First-principles data

Crystal & Symmetry & System & measured & Functional & Remark & Volume [Å³ per atom] \\
\hline
BaCd2AgZn & Fmm2 & - & - & HISS & - & 26.4 \\
Al3PSb2 & P3m1 & +0.8% uniaxial strain parallel to [0001] & - & PET-OMAD-S (machine-learned potential) & - & 26.1 \\
HfRu2B2 & I4/mmm & - & - & HISS+SOC & doubtful: this method may have relaxed the cell to another structure than the given one & 12.6 \\
Ag4TeSe & P21 & - & - & r2SCAN meta-GGA & - & 21.7 \\
InAlS2 & I212121 & - & - & DFT-LDA & - & 24.5 \\
GaAl2P2Sb & I-4m2 & - & - & DFT (PBEsol) & - & 22.9 \\
α-ZnP2 & P43212 & - & volume = 19.82 Å³/atom (diffraction) & PET-OMat-S (machine-learned potential) & - & 20.2 \\
CuInSnS4 & I-4 & - & - & DFT (PBEsol) & - & 23.0 \\